At the DFT-r2SCAN level, InPS4 (I-4, No. 82) (+1.5% biaxial (100) strain at constant perpendicular cell length) shows a low-frequency dielectric constant of 8.4.

According to DFT-PBEsol, lanthanum yttrium oxide (P3m1, No. 156) (at 5 GPa) has a low-frequency dielectric constant of 19.3. In experiments on LaYO3 (Pnma), the static permittivity is 29 (film, La2O3 and Y2O3 combined 1:1).

At the DFT-PBEsol level, InBAl2N4 (P-42m, No. 111) shows a low-frequency dielectric constant of 11.4.

At the DFT-r2SCAN level, Au3NbSe4 (P-43m, No. 215) (remark: doubtful) shows a low-frequency dielectric constant of 8.5.

At the DFT-PBE level, aluminum nitride (P63/mmc, No. 194) (initial structure: NiAs type) (remark: doubtful) shows a low-frequency dielectric constant of 19.4. Experiment gives AlN (phase not stated) a static permittivity of 8.5 (ceramic, liquid-phase sintered).

According to DFT-PBEsol, BiOBr (Pnma) has a low-frequency dielectric constant of 24.7.

According to DFT-r2SCAN, K2MgH4 (I4/mmm) has a low-frequency dielectric constant of 7.2.

According to DFT (LDA), RbF (Fm-3m) (on the lattice of CsF) has a low-frequency dielectric constant of 13.2. In the lab, unstrained RbF (NaCl structure, Fm-3m) shows a static permittivity of 6.5 (300 K).

According to DFT-PBE, ordered Sc0.5Al0.5N (R3m, No. 160) has a low-frequency dielectric constant of 11.4.

According to DFT-PBEsol, SnSi2O6 (C2/c, No. 15) has a low-frequency dielectric constant of 7.1.

At the DFT-PBE level, matlockite-type BaFI (P4/nmm, No. 129) shows a low-frequency dielectric constant of 10.4. When it is measured, the static permittivity is 8.8.

According to DFT-PBEsol, t-hafnium oxide (uniaxial strain ∥ [100]: -0.8%) has a low-frequency dielectric constant of 99.1. As measured, unstrained HfO2 (phase not stated) has a static permittivity of 25 (bulk value).

According to DFT-PBE, ordered In0.25Ga0.25Al0.5N (P3m1, No. 156) (ε = +3% along [0001], all other strain components zero) (remark: doubtful) has a low-frequency dielectric constant of 11.2.

According to DFT-PBE, CaCdF4 (P4/mmm, No. 123) (keeping the CaMgF4 lattice) has a low-frequency dielectric constant of 6.1.

At the DFT-PBE level, SnSi7C8 (Pm) (+4.5% shear strain between [010] and [001]) shows a low-frequency dielectric constant of 11.1.

According to DFT-PBEsol, cubic strontium fluoride (+2.4% biaxial (110) strain at constant perpendicular cell length) has a low-frequency dielectric constant of 8.2. As measured, unstrained SrF2 (fluorite, Fm-3m) has a static permittivity of 6.3 (200 K).

At the DFT-PBEsol level, barium zinc tungstate (Fm-3m, No. 225) shows a low-frequency dielectric constant of 30.7. In experiments on it, the static permittivity is 28.1 (ceramic, at 8 GHz, sintered at 1340 C).

At the DFT-r2SCAN level, PbSi5N8 (R-3m) (+1.5% biaxial strain in the (0001) plane) shows a low-frequency dielectric constant of 16.3.

According to DFT-PBEsol, AlGa2N3 (Cmc21, No. 36) has a low-frequency dielectric constant of 9.7.

According to DFT-PBE, Cu3TeS3Cl (R3m, No. 160) (under biaxial strain of +0.5% in the (11-20) plane) (remark: doubtful) has a low-frequency dielectric constant of 13.5.

At the DFT-PBE level, Cs2PtCl6 (Fm-3m) shows a low-frequency dielectric constant of 6.0.

At the DFT (LDA) level, Mg3ZnO4 (Pm-3m) (at 10 GPa) shows a low-frequency dielectric constant of 10.6.

At the DFT-PBEsol level, matlockite-type SrFCl (P4/nmm) (-1.2% biaxial strain in the (001) plane) shows a low-frequency dielectric constant of 8.3. In the lab, unstrained SrFCl (P4/nmm) shows a static permittivity of 8.2 (in the basal plane).

According to DFT-PBE, tetragonal PbTiO3 (P4mm) has a low-frequency dielectric constant of 32.9. In experiments on it, the static permittivity is 200 (ceramic, approximate).

At the DFT-PBE level, Li3VO4 (Pmn21) (+1.6% uniaxial strain along [010]) shows a low-frequency dielectric constant of 7.1. In the lab, unstrained Li3VO4 (Pmn21) shows a static permittivity of 6.65 (powder, microwave dielectric measurement).

According to DFT-PBE, tetragonal lanthanum oxychloride (+3% biaxial (001) strain at constant perpendicular cell length) has a low-frequency dielectric constant of 27.4. In experiments on LaOCl (P4/nmm), the static permittivity is 10.8 (nanostructure, along c).

According to DFT-PBEsol, potassium hexafluorogermanate (P-3m1, No. 164) (uniaxial strain ∥ [0001]: -0.75%) has a low-frequency dielectric constant of 7.3.

At the DFT (LDA) level, AlSi2TaO8 (I-4m2) shows a low-frequency dielectric constant of 54.9.

According to DFT-PBEsol, anatase titanium dioxide (I41/amd, No. 141) has a low-frequency dielectric constant of 48.6. Experimentally, TiO2 (I41/amd) has a static permittivity of 31 (anatase, 298 K, at 1 MHz).

According to DFT-r2SCAN, ThHf2O6 (C2/m) has a low-frequency dielectric constant of 16.7.

According to DFT-PBE, ordered AlP0.5As0.5 (R3m, No. 160) has a low-frequency dielectric constant of 11.0.

According to DFT-PBEsol, hexagonal LiO (P63/mmc) (-1.5% biaxial strain in the (0001) plane) has a low-frequency dielectric constant of 8.4.